Computed values

At the r2SCAN level, the calcium gallium iodide CaGa2I4 in Cmmm shows a r2SCAN high-frequency relative permittivity of 6.07.
According to r2SCAN, the zirconium iron antimonide Zr6FeSb2 in P-62m has a magnetization M of 0.0 μ_B/atom.
According to r2SCAN+rVV10, the lithium titanium sulfide Li2TiS3 in Imm2 has a volume per atom of 16 A^3/atom.
At the r2SCAN level, intermetallic MgIr4Al3 in Im-3m shows a volume per atom of 14 A^3/atom.
According to r2SCAN, Zr2SbP in P63/mmc has a volume per atom of 21 A^3/atom.
According to r2SCAN, the lithium barium cadmium phosphide Li2BaCdP2 in P3m1 has a volume per atom of 21 A^3/atom.
At the r2SCAN+rVV10 level, LaCuS2 in P21/c shows an εs of 18.
According to r2SCAN+rVV10, Cs2BiCl3F2 in Cmcm (remark: without LO-TO splitting) has a highest Γ-point phonon frequency of 389 cm^-1.
As measured, ZnF2 (P42/mnm) has a volume of 11.55 Å³/atom (diffraction). According to r2SCAN, rutile zinc(II) fluoride in P42/mnm (treated as non-magnetic) has a volume per atom of 12 A^3/atom.
According to AMSET (r2SCAN's bands fitted to HSE06's, with spin-orbit coupling), Pb4ZrTi3O12 in I4mm (temperature: 300, bands: hse06, carriers: holes, doping: 19) has a hole mobility at room temperature (AMSET) of 36 cm²/Vs, a μh (AMSET, 300 K, second-best axis) of 43 cm²/Vs, a Fröhlich scattering fraction for holes in the impurity-free crystal at room temperature of 77 %, a hole POP scattering rate at room temperature (undoped crystal) of 62.2 per ps, an AMSET-calculated mobility at room temperature for a hole concentration of 10¹⁹ cm⁻³ of 68 cm²/Vs and a p-type conductivity at p = 10¹⁹ cm⁻³ and 300 K (AMSET) of 108 S/cm.
At the r2SCAN level, Pd5InS in P4/mmm shows a r2SCAN electron-phonon resistivity at room temperature in the lowest-resistivity direction of 33.48 μΩ cm, a r2SCAN electrical resistivity anisotropy ratio (max/min) of 1.37, a phonon-limited resistivity at 77 K from the Ziman formula (r2SCAN) of 6.46 μΩ cm, a temperature coefficient of the phonon-limited resistivity at room temperature in r2SCAN of 0.36 % per K, a τ_Drude (300 K, r2SCAN) of 11.6 fs and a plasma energy ħω_p (r2SCAN) of 3.22 eV.
According to r2SCAN+rVV10, LaCuBi2 in I4/mmm has an E_form of -0.6 eV per atom.
At the PBEsol level, NaAlF4 (sodium aluminum tetrafluoride) in C2 shows an εs of 5.
According to an independent-particle absorption spectrum (r2SCAN+D4, shifted to HSE06's gap), WOCl4 (tungsten tetrachloride oxide) in I4 (remark: by direct transitions alone, 0.13 eV above the indirect gap) has a photon energy at which the absorption coefficient reaches 1 μm⁻¹ of 3.06 eV.
According to r2SCAN, Li4HfTe2I4 in P2/m has a magnetization M of 0.0 μ_B/atom.
According to r2SCAN, Ni3CdSnS2 in R-3m has a volume per atom of 16 A^3/atom.
At the r2SCAN level, RbCdF3 (rubidium trifluorocadmate) in R-3 shows a formation energy ΔEcp relative to the most competing phases of 56 meV/atom.
In experiments on NaNbO3 (Pbcm), the volume is 11.88 Å³/atom (diffraction). At the r2SCAN level, NaNbO3 in Fd-3m shows a volume per atom of 14 A^3/atom.
According to r2SCAN, intermetallic NbFe2Ir5 in I4/mmm has a magnetization M of 0.0 μ_B/atom.
According to r2SCAN, AcBiO2Se in Cm (no spin) has an E_form of -2.2 eV per atom.
According to r2SCAN+rVV10, the cesium gold chloride Cs2AuCl in P4/mmm has a crystallographic density Dx of 5.82 g/cm³, a formation energy ΔEcp relative to the most competing phases of 20 meV/atom and a cohesive energy Ec of 2.98 eV per atom.
According to r2SCAN+rVV10, the lanthanum nickel iodide La2Ni2I in P21/m has a volume per atom of 26 A^3/atom.
According to r2SCAN+rVV10, Cd3I4BrCl in Pmmn has a volume per atom of 33 A^3/atom.
At the r2SCAN level, Rb2WO4 (dirubidium tungstate) in C2/m shows an E_form of -2.4 eV per atom.